Calculated properties

| Compound | Space group | System | observed | Functional | Remark | Result |
|---|---|---|---|---|---|---|
| NiAs-type BaO | #194 | at 8 GPa | - | HSE | - | change in cell volume -8.542 % |
| cubic ZnCa | #221 | - | - | r²SCAN | - | density of states within about 0.2 eV of the Fermi energy 0.622 states/eV per atom; avg. Fermi velocity v_F 7.046 10⁵ m/s; Voigt–Reuss–Hill shear modulus 24.98 GPa; E_VRH 61.18 GPa; elastic stiffness c11 58.79 GPa; elastic stiffness c12 26.14 GPa |
| hexagonal Al3ZnNi2Y3 | #189 | - | - | GGA-PBEsol | - | density of states within about 0.2 eV of the Fermi energy 0.551 states/eV per atom |
| brownmillerite In2Sr2O5 | - | -0.5% uniaxial strain along [010] | - | HSE | - | distance from indium to the furthest atom in its first coordination sphere 2.268 Å; mean transverse normal strain 0.163 % |
| tetragonal Ta2ZnO6 | #136 | +1.5% biaxial strain in the (100) plane | unstrained Ta2ZnO6 (Pbcn): band gap = 4.36 eV | B3PW91 | - | calculated bandgap energy 4.64 eV |
| tetragonal Pd2USi2 | #139 | - | a = 4.121 Å (ThCr2Si2 type) | GGA-PBEsol | - | lattice parameter a 4.000 Å; lattice parameter c 10.24 Å; density ρ 10.28 g/cm³; mean NN distance 2.506 Å; d_min(Si–first shell) 2.290 Å; distance from silicon to the furthest atom in its first coordination sphere 2.450 Å |
| Li2Ga2Se3Te | C2 | - | - | r²SCAN | - | formation energy -0.97 eV atom⁻¹ |
| K3CeSb2S8 | P21/c | - | - | HSE | - | net magnetization 0.07 Bohr magnetons per atom |
| tetragonal MoCu2Se4 | #121 | +2.4% shear strain between [100] and [001] | - | HSE | - | lowest photon energy hν with α ≥ 10 μm⁻¹ 2.137 eV; R(589 nm) 36.93 %; 589 nm refractive index 4.062; extinction coefficient κ (λ = 589 nm) 0.369; 193 nm refractive index 1.648; extinction coefficient κ (λ = 193 nm) 1.545 |
| orthorhombic CuYSrS2Se | #63 | - | - | r²SCAN | - | formation energy -1.90 eV atom⁻¹ |
| VTaNbN3 | P3m1 | at 6 GPa | - | r²SCAN | - | volume 9.9 Å³/atom |
| beta-ZrNBr | - | - | ZrNBr (Pmmn): volume = 21.37 Å³/atom (diffraction) | SCAN+rVV10 | - | volume 18.7 Å³/atom |
| Sr2Sc2O5 | P4/mmm | - | - | HISS | - | calculated minimum vertical band gap 4.186 eV |
| trigonal ZnCd2Mg3Se6 | #156 | - | - | HSE | - | formation energy -1.10 eV atom⁻¹ |
| monoclinic In2Pd4Ti3ZrSb2 | #5 | - | - | GGA-PBEsol | - | calculated bandgap energy 0.47 eV |
| tetragonal PtRhFe | #107 | - | - | GGA-PBEsol | not the ground state | v_L (polycrystal) 5.127 km/s; transverse wave speed c_T in a polycrystalline solid 2.757 km/s; elastic Debye temperature θ_D 386.6 K |